DFT results

formula	space group	case	theory	remark	result	measured
Li3Zr2Ir3B	R3m	-1.5% uniaxial strain along [0001]	DFT (PBEsol)	-	a-axis length 5.708 angstrom; unit-cell parameter c 13.07 angstrom; mass density 10.68 g cm⁻³; mean nearest-neighbor separation 2.215 angstrom; shortest Zr–neighbor distance in the first coordination shell 2.568 angstrom; longest Zr bond length in the first coordination shell 2.898 angstrom	-
Ir4ScSr	F-43m, cubic	ε_biax = +4.5% in the (001) plane, all other strains zero	DFT (PBEsol)	-	mean nearest-neighbor separation 2.799 angstrom; shortest Sr–neighbor distance in the first coordination shell 3.181 angstrom; longest Sr bond length in the first coordination shell 3.341 angstrom	-
CdZn5O6	P3m1	on the lattice of MgZn5O6	MACE-MPA-0 (machine-learned potential)	-	bulk modulus K 157 GPa	-
SnO	Pmn21	-	DFT-LDA	-	computed band gap Eg 1.19 eV	SnO (P4/nmm): band gap 0.7 eV
rock salt cadmium(II) oxide	-	6 GPa	DFT (PBEsol)	-	a-axis length 4.629 angstrom; mass density 8.601 g cm⁻³; mean nearest-neighbor separation 2.314 angstrom; shortest Cd–neighbor distance in the first coordination shell 2.314 angstrom; longest Cd bond length in the first coordination shell 2.314 angstrom; volume strain εV -3.647 %	CdO (Fm-3m) at ambient pressure: a = 4.7 Å; CdO (rock-salt, Fm-3m) at ambient pressure: density 8.15 g/cm³
B32 InLi	-	-	r2SCAN meta-GGA	-	enthalpy of formation -0.37 eV atom⁻¹	-
vanadium(IV) oxide	I4/mmm, tetragonal	+1% (100) biaxial strain	r2SCAN meta-GGA	-	unit-cell parameter c 5.851 angstrom; mass density 1.977 g cm⁻³; mean nearest-neighbor separation 1.769 angstrom; shortest V–neighbor distance in the first coordination shell 1.767 angstrom; longest V bond length in the first coordination shell 1.775 angstrom; out-of-plane strain ε⊥ for the (100) orientation -2.818 %	unstrained VO2 (P21/c): density 4.68 g/cm³
Br4SnSr	P4/nmm, tetragonal	-	optB88-vdW	-	mean atomic volume 30.5 A^3/atom	-
face-centered cubic iridium	-	-	DFT (PBEsol)	-	elastic constant C44 285.0 GPa; polycrystalline Poisson's ratio ν (Hill average) 0.239; speed of sound (longitudinal, polycrystalline) 5.603 km/s; polycrystalline shear wave velocity 3.282 km/s; Debye temperature derived from elastic moduli 448.9 K	C44 256 GPa (single crystal, 300 K), Poisson's ratio 0.26, longitudinal speed of sound 5.38 km/s (298 K), transverse speed of sound 3.29 km/s (polycrystal), Debye temperature 420 K (low-temperature value)
pyrochlore La2Ti2O7	Fd-3m	-3% uniaxial strain along [110]	DFT (PBE)	-	mass density 5.674 g cm⁻³; mean nearest-neighbor separation 2.058 angstrom; shortest Ti–neighbor distance in the first coordination shell 1.954 angstrom; longest Ti bond length in the first coordination shell 2.018 angstrom; strain averaged over the two transverse directions 0.866 %	unstrained La2Ti2O7 (P21): density 5.6 g/cm³
TaSnS8	P422	-	DFT (PBE)	-	near-Fermi-level density of states (DOS, window half-width ≈ 0.2 eV) 0.204 states/eV per atom	-
IInPSc	P4mm, tetragonal	-	LDA (VWN)	-	near-Fermi-level density of states (DOS, window half-width ≈ 0.2 eV) 0.106 states/eV per atom	-
MoSe2Te2W	P3m1, trigonal	-	PBE+rVV10L	-	me* 0.45 mₑ	-
AgNi3	Fm-3m, cubic	-	PET-OMat-S (machine-learned potential)	-	mean atomic volume 12.5 A^3/atom	-
zinc blende gallium(III) arsenide	-	-	DFT-LDA	-	polycrystalline Poisson's ratio ν (Hill average) 0.241; Vickers hardness HV from an empirical formula 6.931 GPa; speed of sound (longitudinal, polycrystalline) 4.989 km/s; polycrystalline shear wave velocity 2.914 km/s; Debye temperature derived from elastic moduli 342.3 K	Poisson's ratio 0.25, Vickers hardness 7.5 GPa (sphalerite, 50 g load), longitudinal speed of sound 5.24 km/s, transverse speed of sound 3.35 km/s (single crystal, 300 K, piezoelectrically active shear mode), Debye temperature 345 K (zincblende, 0 K, from elastic constants)
MoN2V	Pmm2, orthorhombic	-	PET-OMat-S (machine-learned potential)	-	enthalpy of formation -0.85 eV atom⁻¹	-
platinum(IV) sulfide	-	two-dimensional crystal	DFT (PBE)	-	computed band gap Eg 1.78 eV	-
Al3NiRh	P3m1, trigonal	-	DFT (PBE)	-	mean atomic volume 14.9 A^3/atom	-
Hg2AsCl	P3m1	-	PW91	-	computed band gap Eg 0.00 eV	-
Au3Ag2	P-3m1	on the lattice of Au3In2	r2SCAN meta-GGA	-	computed band gap Eg 0.00 eV	-
tantalum(V) oxide	Cmmm, orthorhombic	-	DFT (PBEsol)	without LO-TO splitting	highest-frequency Γ mode without LO–TO splitting 855 cm^-1	-
BiClCuP	P3m1, trigonal	-	PBE+D3(BJ)	-	direction-averaged hole mass mh (harmonic mean) 0.822 mₑ	-
L21 MnRh2Ti	-	-	PET-OMat-S (machine-learned potential)	-	speed of sound (longitudinal, polycrystalline) 5.016 km/s; polycrystalline shear wave velocity 2.131 km/s; Debye temperature derived from elastic moduli 294.2 K	-
KLaO3Pd	C2/m, monoclinic	+1.6% (010) biaxial strain	DFT (PBE)	-	mean atomic volume 17.0 A^3/atom	unstrained KLaO3Pd (C2/m): volume 15.97 Å³/atom (294 K, diffraction)